Computed values

MgCdZn2S4 (P3m1, #156), SL with (m, n) = (2, 2)
functional: LDA
average volume per atom: 21.0 A^3/atom

YSc2N3 (P-3m1, #164)
functional: PET-OMAD-S (machine-learned potential)
average volume per atom: 12.2 A^3/atom

TaNbTiCN2 (P1, #1), SL with (m, n) = (2, 2)
functional: PET-OMAD-S (machine-learned potential)
average volume per atom: 11.1 A^3/atom

AlGaNAs (P3m1)
functional: MACE-MPA-0 (machine-learned potential)
average volume per atom: 16.2 A^3/atom

Ru2NiPtGeSi3 (Pm, #6), SL with (m, n) = (1, 1)
functional: PBE
average volume per atom: 14.1 A^3/atom

Zn2TeSe (P3m1, #156)
functional: LDA
average volume per atom: 24.0 A^3/atom

CdZn3S2Te2 (P3m1, #156)
functional: optB86b-vdW
average volume per atom: 25.5 A^3/atom

H-phase Ti2AlN
functional: PET-MAD-S 1.6 (machine-learned potential)
average volume per atom: 13.2 A^3/atom

Ta2AsP (Imm2, #44)
functional: rSCAN
average volume per atom: 16.5 A^3/atom

ZrTiN2 (P4/nmm, #129), SL with (m, n) = (2, 2)
functional: MACE-MPA-0 (machine-learned potential)
average volume per atom: 11.1 A^3/atom

InSn (P4/mmm), 3 + 3 superlattice
functional: PBE
average volume per atom: 27.9 A^3/atom

D022 TaGa3
functional: PBE
average volume per atom: 16.1 A^3/atom
measured: volume 16.05 Å³/atom (diffraction)